Calculated properties

DFT-r2SCAN predicts that Sr2Pd4As2SbP in P4mm, #99 (+1.6% biaxial strain in the (100) plane) has a calculated band gap of 0.00 eV. HSE06@PBE predicts that wurtzite BeTe in P63mc, #186 has a calculated band gap of 2.89 eV. Experiment gives BeTe (F-43m) a band gap of 2.8 eV (indirect). DFT-r2SCAN gives MnGeO3 in R3c (at 7.5 GPa) (remark: not the ground state) a calculated band gap of 1.16 eV. HSE06@PBE gives Nb2O5 in Pmmn (-1% uniaxial strain along [001]) a calculated band gap of 4.02 eV. Measurements on unstrained Nb2O5 (phase not stated) find a band gap of 3.4 eV (approximate). PBE+U predicts that MgZnGe2O6 in C2/c, #15 (on the lattice of MgZnSi2O6) has a calculated band gap of 3.17 eV. DFT (LDA) predicts that TiOF2 in P4/mmm, #123 (at 6 GPa) has a calculated band gap of 2.04 eV. Experimentally, TiOF2 (cubic, Pm-3m) at ambient pressure has a band gap of 2.97 eV (powder, UV-Vis diffuse reflectance). HSE06@PBE predicts that ordered ZnSe0.5Te0.5 in R3m, #160 (+1% uniaxial strain along [0001]) has a calculated band gap of 1.33 eV. In the lab, unstrained ZnSe0.5Te0.5 (alloy, F-43m) shows a band gap of 2.12 eV. DFT-PBE gives WPb2 in P6222, #180 (-1% biaxial strain in the (0001) plane) a calculated band gap of 0.00 eV. DFT-PBE gives MgIr6Ga6 in P6/mmm, #191 (at 4 GPa) a calculated band gap of 0.00 eV. PBE+D3(BJ) gives NaSi2N3 in Cmc21, #36 (+3.38% shear strain between [100] and [001]) a calculated band gap of 4.36 eV. PBE0 gives AlGa2N3 in P-3m1, #164 a calculated band gap of 3.49 eV. Measurements on AlGa2N3 (alloy, P63mc) find a band gap of 4.09 eV (film, photoluminescence peak). PBE0 gives ordered AlAs0.75Sb0.25 in Amm2, #38 a calculated band gap of 2.22 eV.